Task: estimate the r2SCAN+D3(BJ) result for tetragonal Bi2Cu2O2SSe (P4mm, #99).
Answer: lattice constant a 3.877 Å, lattice constant c 8.732 Å, density 8.704 g/cm³ and mean distance to the nearest neighbour 2.350 Å

Q: What does r²SCAN give for monoclinic Cd2As3I (C2/c, #15) (+1% biaxial strain in the (010) plane)?
A: The lattice constant a is 8.610 Å, the lattice constant b is 9.599 Å, the lattice constant c is 8.132 Å, the density is 5.793 g/cm³, the mean distance to the nearest neighbour is 2.614 Å and the shortest distance from Cd to its first shell of neighbours is 2.678 Å.
Measurements on Cd2As3I (C2/c) find a = 8.436, b = 9.594, c = 7.952 Å (diffraction structure refinement, on the paper's own axes).

Q: What does r²SCAN give for Rh8CuNi (P4/mmm)?
A: The lattice constant a is 2.688 Å, the lattice constant c is 18.38 Å, the density is 11.82 g/cm³, the mean distance to the nearest neighbour is 2.624 Å, the shortest distance from Rh to its first shell of neighbours is 2.557 Å and the longest distance from Rh to its first shell of neighbours is 2.693 Å.

Task: estimate the PBEsol result for orthorhombic Ni4PdCo2Mn (Pmmm, #47).
Answer: lattice constant a 3.519 Å, lattice constant b 3.582 Å, lattice constant c 7.086 Å, density 9.554 g/cm³ and mean distance to the nearest neighbour 2.477 Å

Task: estimate the r²SCAN result for Sc3Sb2Te (P63/mmc).
Answer: lattice constant a 4.174 Å, lattice constant c 20.39 Å, density 5.463 g/cm³, mean distance to the nearest neighbour 2.916 Å, shortest distance from Te to its first shell of neighbours 3.029 Å and longest distance from Te to its first shell of neighbours 3.029 Å

Q: What does r²SCAN give for orthorhombic PbInZn4Si2As8 (Amm2, #38)?
A: The lattice constant a is 8.109 Å, the lattice constant b is 8.140 Å, the lattice constant c is 11.39 Å, the density is 5.472 g/cm³, the mean distance to the nearest neighbour is 2.423 Å and the shortest distance from In to its first shell of neighbours is 2.634 Å.

Q: What does rVV10 give for rhombohedral C3H12InN (R3m, #160) (remark: doubtful)?
A: The lattice constant a is 8.891 Å and the lattice constant c is 7.709 Å.

Task: estimate the r2SCAN+rVV10 result for Ti2NbMoS8 (Pmm2) (+2% uniaxial strain along [100]).
Answer: lattice constant a 3.365 Å, lattice constant b 12.11 Å, lattice constant c 5.686 Å, density 3.878 g/cm³, mean distance to the nearest neighbour 2.428 Å and shortest distance from S to its first shell of neighbours 2.413 Å

Q: What does r²SCAN give for monoclinic La4GePTe2 (P2/m, #10)?
A: The lattice constant a is 7.690 Å, the lattice constant b is 4.447 Å, the lattice constant c is 7.891 Å, the density is 5.951 g/cm³ and the mean distance to the nearest neighbour is 3.109 Å.

Task: estimate the PBEsol result for monoclinic Zn2SrCs2S4 (C2/m, #12).
Answer: lattice constant a 15.74 Å, lattice constant b 4.069 Å, lattice constant c 8.093 Å, density 4.175 g/cm³, mean distance to the nearest neighbour 2.631 Å and β of the conventional cell 110.0 °

Task: estimate the r²SCAN result for Au2SnSb2 (R-3m).
Answer: lattice constant a 4.146 Å, lattice constant c 24.28 Å, density 10.42 g/cm³, mean distance to the nearest neighbour 2.851 Å, shortest distance from Sb to its first shell of neighbours 2.857 Å and longest distance from Sb to its first shell of neighbours 3.052 Å

Q: What does HSE06 give for monoclinic Pb5SSe4 (C2/m, #12) (-1% biaxial strain in the (001) plane)?
A: The lattice constant a is 14.23 Å, the lattice constant b is 4.289 Å, the lattice constant c is 10.69 Å, the density is 8.091 g/cm³, the mean distance to the nearest neighbour is 3.027 Å and the shortest distance from S to its first shell of neighbours is 2.990 Å.

Task: estimate the r²SCAN result for hexagonal hafnium diboride (+2% uniaxial strain along [1-100]).
Answer: lattice constant a 3.180 Å, lattice constant c 3.461 Å, density 11.08 g/cm³, mean distance to the nearest neighbour 2.046 Å, shortest distance from B to its first shell of neighbours 1.814 Å and longest distance from B to its first shell of neighbours 1.850 Å
Experiment gives unstrained HfB2 (AlB2 type, P6/mmm) a = 3.142, c = 3.477 Å and a density of 11.2 g/cm³ (X-ray density).

Q: What does r²SCAN give for hexagonal Al6AuCuLa6Si4 (P-62m, #189) (+4.5% biaxial strain in the (0001) plane)?
A: The lattice constant a is 7.587 Å, the lattice constant c is 8.548 Å, the density is 5.331 g/cm³, the mean distance to the nearest neighbour is 2.900 Å, the shortest distance from Al to its first shell of neighbours is 2.664 Å and the longest distance from Al to its first shell of neighbours is 3.059 Å.

Q: What does r²SCAN give for monoclinic Ni4CuCo3 (Cm, #8) (+1.5% biaxial strain in the (001) plane)?
A: The lattice constant a is 16.47 Å, the lattice constant b is 2.485 Å, the lattice constant c is 4.301 Å, the density is 9.010 g/cm³, the mean distance to the nearest neighbour is 2.451 Å and the shortest distance from Co to its first shell of neighbours is 2.411 Å.

Task: estimate the HSE06 result for tetragonal NbTlNa2O4 (I-42m, #121).
Answer: lattice constant a 5.875 Å, lattice constant c 7.857 Å, density 4.987 g/cm³ and mean distance to the nearest neighbour 2.093 Å

Q: What does r²SCAN give for monoclinic Fe2NiSe4 (C2/m, #12) (-1.5% biaxial strain in the (001) plane)?
A: The lattice constant a is 12.76 Å, the lattice constant b is 3.453 Å and the strain normal to the (001) plane is 0.574 %.
As measured, Fe2NiSe4 (C2/m) has b = 3.54 Å (X-ray diffraction, on the paper's own axes).

Q: What does r²SCAN give for ThFe2Si2 (I4/mmm)?
A: The lattice constant a is 4.033 Å, the lattice constant c is 9.565 Å, the density is 8.538 g/cm³, the mean distance to the nearest neighbour is 2.443 Å, the shortest distance from Fe to its first shell of neighbours is 2.272 Å and the longest distance from Fe to its first shell of neighbours is 2.272 Å.
Experiment gives it a = 4.038, c = 9.82 Å (diffraction).

Task: estimate the PBEsol result for orthorhombic NiPtCo5Fe5 (Imm2, #44) (-1% biaxial strain in the (001) plane).
Answer: lattice constant a 3.870 Å, lattice constant b 3.873 Å, lattice constant c 18.05 Å, density 10.16 g/cm³, mean distance to the nearest neighbour 2.415 Å and shortest distance from Pt to its first shell of neighbours 2.548 Å

Q: What does r²SCAN give for Nb2V3Fe (R-3m) (+1.6% biaxial strain in the (0001) plane)?
A: The lattice constant a is 5.108 Å, the lattice constant c is 11.70 Å, the density is 7.436 g/cm³, the mean distance to the nearest neighbour is 2.577 Å, the shortest distance from V to its first shell of neighbours is 2.444 Å and the longest distance from V to its first shell of neighbours is 2.554 Å.

Task: estimate the r2SCAN+rVV10 result for triclinic C6H6Cl6FeO9Ru2 (P-1, #2) (at 1 GPa).
Answer: lattice constant a 6.559 Å, lattice constant b 11.54 Å, lattice constant c 12.22 Å, density 2.630 g/cm³, mean distance to the nearest neighbour 1.408 Å and shortest distance from H to its first shell of neighbours 0.975 Å
Experiment gives C6H6Cl6FeO9Ru2 (P-1) a = 6.91, b = 11.773, c = 12.556 Å (single crystal, 120 K, single-crystal X-ray diffraction, on the paper's own axes).

Task: estimate the PBEsol result for tetragonal Fe2YGe2 (I4/mmm, #139) (+2.25% biaxial strain in the (001) plane).
Answer: lattice constant a 4.040 Å, density 7.306 g/cm³, mean distance to the nearest neighbour 2.473 Å, shortest distance from Fe to its first shell of neighbours 2.307 Å and longest distance from Fe to its first shell of neighbours 2.307 Å
When unstrained Fe2YGe2 (ThCr2Si2-type tetragonal, I4/mmm) is measured, a = 3.968, c = 10.463 Å (X-ray powder diffraction refinement).

Task: estimate the r²SCAN result for rhombohedral Pb7S5Se2 (R-3m, #166).
Answer: lattice constant a 4.265 Å, lattice constant c 73.11 Å, density 7.649 g/cm³ and mean distance to the nearest neighbour 3.005 Å

Q: What does r²SCAN give for rhombohedral SnSi6C2Ge5 (R3m, #160) (at 3 GPa)?
A: The lattice constant a is 3.724 Å, the lattice constant c is 64.20 Å, the density is 4.358 g/cm³, the mean distance to the nearest neighbour is 2.183 Å, the shortest distance from Si to its first shell of neighbours is 1.876 Å and the longest distance from Si to its first shell of neighbours is 2.364 Å.

Q: What does r²SCAN give for trigonal ZrSc2Ba3O9 (P-3m1, #164)?
A: The lattice constant a is 5.929 Å, the lattice constant c is 7.275 Å, the density is 5.527 g/cm³ and the mean distance to the nearest neighbour is 2.263 Å.

Task: estimate the rev-vdW-DF2 result for trigonal Mo2WO8 (P-3m1, #164).
Answer: lattice constant a 5.681 Å, lattice constant c 6.127 Å, density 4.885 g/cm³, mean distance to the nearest neighbour 1.799 Å, shortest distance from W to its first shell of neighbours 1.942 Å and longest distance from W to its first shell of neighbours 1.942 Å

Q: What does r²SCAN give for trigonal AlGa5N3As3 (P3m1, #156) (-2.4% biaxial strain in the (0001) plane)?
A: The lattice constant a is 3.483 Å, the lattice constant c is 18.21 Å, the density is 5.576 g/cm³, the mean distance to the nearest neighbour is 2.078 Å, the shortest distance from N to its first shell of neighbours is 1.953 Å and the longest distance from N to its first shell of neighbours is 2.081 Å.

Task: estimate the HSE06+D3 result for YZnPS (R-3m).
Answer: lattice constant a 4.015 Å, lattice constant c 37.67 Å, density 4.116 g/cm³ and mean distance to the nearest neighbour 2.516 Å

Q: What does PBEsol give for rhombohedral NiPdF6 (R-3, #148) (spins parallel)?
A: The lattice constant a is 4.888 Å, the lattice constant c is 13.44 Å, the density is 5.000 g/cm³ and the mean distance to the nearest neighbour is 1.933 Å.
When NiPdF6 (LiSbF6 type, R-3) is measured, a = 4.93, c = 13.7 Å.

Q: What does PBEsol give for MnCo2Ge (Fm-3m) (-2% biaxial strain in the (111) plane)?
A: The lattice constant a is 5.605 Å, the density is 9.267 g/cm³, the mean distance to the nearest neighbour is 2.407 Å, the shortest distance from Co to its first shell of neighbours is 2.407 Å, the longest distance from Co to its first shell of neighbours is 2.487 Å and the strain normal to the (111) plane is 1.388 %.
When unstrained MnCo2Ge (L21, Fm-3m) is measured, a = 5.743 Å (298 K).

Q: What does r²SCAN give for orthorhombic Sc4AsTe3 (Cmmm, #65)?
A: The lattice constant a is 8.272 Å, the lattice constant b is 11.62 Å, the lattice constant c is 4.064 Å, the density is 5.421 g/cm³ and the mean distance to the nearest neighbour is 2.794 Å.

Q: What does r²SCAN give for monoclinic ZnCdCs4Ge2 (C2/m, #12)?
A: The lattice constant a is 8.162 Å, the lattice constant b is 11.69 Å, the lattice constant c is 6.754 Å, the density is 4.405 g/cm³, the mean distance to the nearest neighbour is 3.162 Å and the β of the conventional cell is 90.43 °.